Within LDA+SOC, a 2D form of monoclinic SbSe₂ (space group C2/m) (4-layer stack) is found to have an ionization potential of 4.96 eV.
monoclinic GaS (space group C2/m) was studied in PET-OMat-S+D3(BJ) (machine-learned potential), where its volume equals 21.6 Å³ per atom. Measurements on GaS (P63/mmc) find a volume of 21.57 Å³/atom (diffraction).
orthorhombic NbK₃O₂Se₂ (space group Fmm2) was studied in PBEsol, where its transverse speed of sound in a polycrystal equals 1.706 km/s and its elastic Debye temperature equals 183.5 K.
Sb substituting for Co in C15 NbCo2 (space group Fd-3m) (6.25% Sb) was studied in r²SCAN, where its lattice constant a equals 6.753 Å, its mean distance from the doped site to its 6 nearest neighbours equals 2.476 Å and its change in volume per atom equals 3.596 %.